At the SOGGA11 level, scheelite-type barium molybdate (+0.8% uniaxial strain along [100]) shows an orientationally averaged electronic relative permittivity ε_r,∞ of 3.283 and a mean long-wavelength refractive index of 1.812.

According to HSE, TiVTa2O8 (#44) has a cell volume per atom of 11.2 Å^3/atom.

According to TPSS, InAl2As2Sb (#44) has a calculated electronic band gap of 0.63 eV.

According to r²SCAN, LiBaIrH6 (#216) has an enthalpy of formation of -0.58 eV per atom.

At the HSE12s level, sodium nickelate (#14) shows a total magnetic moment per atom of 0.25 μB per atom.

According to GGA-PBEsol, Ga5P4As (I-4m2) has an enthalpy of formation of -0.38 eV per atom.

At the HSE level, Zr2TiCu (#123) shows a B_0 of 110 GPa.

According to HSE, ScGaAlN3 (Imm2) (+0.75% uniaxial strain along [010]) has a calculated electronic band gap of 2.97 eV.

At the HSE03 level, Al3Ge (#225) (remark: doubtful: the k-mesh, or the interpolation on it, may be too coarse) shows a density of states N(E) averaged over approximately E_F ± 0.2 eV of 0.383 states/eV per atom and an average electron speed at the Fermi level of 11.55 10⁵ m/s.

According to r²SCAN+rVV10, ferroelectric LiNbO3 (R3c) (-0.5% biaxial strain in the (0001) plane) has a cell volume per atom of 10.4 Å^3/atom. Measurements on unstrained LiNbO3 (R3c) find a volume of 10.63 Å³/atom (293 K, diffraction).

At the r²SCAN+rVV10 level, Pd3TeS4Se (R3) shows a density of states N(E) averaged over approximately E_F ± 0.4 eV of 0.364 states/eV per atom.

According to PET-OMat-S (machine-learned potential), K2Na2SnO4 (#12) has a cell volume per atom of 16.6 Å^3/atom.

At the GGA-PBEsol level, Mg2Zn3 (#166) (remark: without LO-TO splitting) shows an ω_max(Γ) of 246 cm⁻¹.

According to r²SCAN, LaAg2In2 (#69) has a density of states N(E) averaged over approximately E_F ± 0.4 eV of 0.579 states/eV per atom and a highest Γ-point phonon frequency of the simulation cell of 184.2 cm⁻¹.

At the r²SCAN level, Ag4C2S3O3 (#6) (remark: doubtful: the cell and its end members may not have kept one structure) shows a ΔH_mix relative to Ag2CO3 (P21/m) and Ag2CS3 (P21/m) of -15.13 meV atom⁻¹.

According to HSE, VW2C2 (#71) has a cell volume per atom of 11.0 Å^3/atom.

At the GGA-PBEsol level, antimony(III) selenide (#167) shows a cell volume per atom of 29.0 Å^3/atom. Measurements on Sb2Se3 (Pnma) find a volume of 27.09 Å³/atom (diffraction).

According to r²SCAN, CaSbNO2 (#46) has a wavenumber of the lowest-lying optical phonon at the Brillouin zone centre (negative if imaginary) of -164.4 cm⁻¹.

According to GFN1-xTB (tight binding), Ni3Si (Pm-3m) (+2.25% shear strain between [110] and [001]) has an E_strained − E_unstrained of 0.439 meV atom⁻¹ and a σ_shear of 0.460 GPa.

At the GGA-PBEsol level, Cd3Sn2SeTe4 (#107) (on the lattice of Pb3Sn2SeTe4) (remark: doubtful: a control may not isolate what it is meant to, or may not be quite as described) shows a wavenumber of the lowest-lying optical phonon at the Brillouin zone centre (negative if imaginary) of -71.14 cm⁻¹.

According to GGA-PBEsol, Mn3Ge (#139) (-0.5% biaxial strain in the (100) plane) (remark: not the ground state) has a density of states N(E) averaged over approximately E_F ± 0.2 eV of 0.748 states/eV per atom, an average electron speed at the Fermi level of 2.646 10⁵ m/s, a spin polarization ratio near the Fermi energy of -9.55 %, a largest single-site spin moment (m_max) of 1.750 μB, an E_strained − E_unstrained of 0.455 meV atom⁻¹ and a mean in-plane normal stress in the tension-positive convention of -1.359 GPa. In experiments on unstrained Mn3Ge (D0_22, I4/mmm), the ordered moment is 1.9 μB (for Mn, 298 K, composition Mn3.4Ge, site II).

At the r²SCAN level, ZnCdH2O2F2 (#6) shows an electron effective mass m* of 0.39 m_0.

According to HSE, RbSeO4 (#2) has an enthalpy of formation of -0.93 eV per atom.

At the PET-OMAD-S (machine-learned potential) level, MgAu6In (#187) (remark: without LO-TO splitting) shows an ω_max(Γ) of 217 cm⁻¹.